Calculated properties

| formula | symmetry | system | measured | theory | result |
|---|---|---|---|---|---|
| trigonal Te | P3221 | - | volume 33.99 Å³/atom (diffraction) | DFT (r2SCAN) | mean atomic volume 36 Å³/atom |
| Ta₂Mo₂CN₃ | P3m1 | +0.5% axial strain in the [0001] direction | - | SCAN | density of states N(E) averaged over approximately E_F ± 0.2 eV 0.311 states/eV per atom |
| V₃Nb₃Ge₂Si | P6̄2m | at 20 GPa | - | DFT (PBEsol) | net magnetization 0.1 μB/atom |
| RbKPb₂P₂ | P3m1 | - | - | r2SCAN+SOC | electron effective mass m* 0.28 m0 |